Simulation summary

[r2SCAN] BiZnCu, Se_Bi center in a sheet, substitution level 1/8 (remark: doubtful): D(E) averaged from about 0.4 eV below to about 0.4 eV above E_F = 0.239 states/eV per atom
[LDA] CoTe₂ (C2/m, monoclinic), (110) surface plane, d_slab = 10.0 Å: calculated energy gap = 0.0 eV; vs experiment: bulk CoTe2 (Pnnm): band gap = 0 eV (a metal, no gap)
[rVV10] Mo3ReS6Te2 (P1), I substituting for S (site 6 of 6), 1 in 12: ΔE_sub = 1.3 eV
[HSE06] Co₄Rh (I4/mmm, tetragonal), (110) surface plane, d_slab = 7.2 Å (remark: doubtful: the cells may be in different spin or electronic states, so their differences needn't come from the stated change): net magnetic moment μ = 1.8 μ_B/atom
[PBEsol] Sr2Zr3O8 (C2/m): cell volume per atom = 15 A^3/atom
[r2SCAN] Pd₄Pt₂ZrHf (P4/mmm, tetragonal): cell volume per atom = 16 A^3/atom
[optB88-vdW] Pt₃Sn₂S₂Se₈ (P3m1, trigonal): D(E) averaged from about 0.4 eV below to about 0.4 eV above E_F = 0.143 states/eV per atom
[HSE06] BiBa₂As₅ (Cm, monoclinic): calculated energy gap = 0.0 eV
[PBEsol] AgGaTe2 (R3m), (11-20) surface, 11.1 Å film: conduction band minimum below the vacuum level = 4.6 eV
[vdW-DF-cx] AlZn₄Au₃Ca₂ (C222, orthorhombic): D(E) averaged from about 0.4 eV below to about 0.4 eV above E_F = 0.410 states/eV per atom
[HISS] Mo₃W₂S₉Se, Vac_S× center (site 6 of 9) in a sheet, supercell of 30 atoms (remark: doubtful): conduction band minimum below the vacuum level = 4.5 eV
[PET-OMat-S (machine-learned potential)] Y3Cu3Al2In (Amm2): bulk modulus = 78 GPa